DFT results

At the TM level, the calcium platinum silicide CaPtSi3 in Cmmm, #65 shows a computed bandgap of 0.00 eV. When CaPtSi3 (BaNiSn3 type) is measured, the band gap is 0 eV (a metal, no gap). At the optB86b-vdW level, PuSi2 in Cmmm shows a computed bandgap of 0.00 eV. At the WC level, hafnium diselenide (HfSe2) in P63/mmc, #194 shows a computed bandgap of 0.00 eV. As measured, HfSe2 (P-3m1) has a band gap of 1.1 eV. At the HSE12s level, Fe7Pt in I4/mmm shows a computed bandgap of 0.00 eV. According to r²SCAN, TaW2Se4Te2 in P3m1, #156 has a computed bandgap of 0.00 eV. At the N12 level, MgHg3STe3 in Amm2 shows a computed bandgap of 0.00 eV. At the TASK level, Ge6SnSi3C6 in Pm, #6 ((001) plane strained biaxially by +1%) shows a computed bandgap of 0.60 eV. According to HSE06, the gold tantalum fluoride AuTaF6 in P42/mcm, #132 has a computed bandgap of 3.70 eV. At the PBEsol level, Pd7Ag intermetallic in Fm-3m, #225 shows a computed bandgap of 0.00 eV. According to PBEsol+DMFT, CoNi7B4 in Amm2 (+2% uniaxial strain along [001], other dimensions held) has a computed bandgap of 0.00 eV. According to evGW@r2SCAN, the cadmium aluminum selenide Cd3Al2Se6 in R3, #146 (same cell size and shape as Zn3Al2Se6) has a computed bandgap of 3.01 eV. According to HSE06, In3NP2 in P3m1 (-0.8% biaxial strain in the (0001) plane) has a computed bandgap of 0.00 eV. According to HLE17, InAlPAs in P3m1, #156 has a computed bandgap of 1.11 eV. At the evGW@r2SCAN level, SiC2N4 in Pn-3m, #224 (under biaxial strain of +3.6% in the (111) plane, other dimensions fixed) (remark: doubtful: the step to a band edge, which was taken from another method's bands, may not hold here) shows a computed bandgap of 7.22 eV. According to HSE06, the lithium sodium bismuth selenide LiNaBi2Se4 in P2/m, #10 has a computed bandgap of 1.68 eV. According to r2SCAN+rVV10, Nb4Ru4CN3 in P-1, #2 has a computed bandgap of 0.00 eV.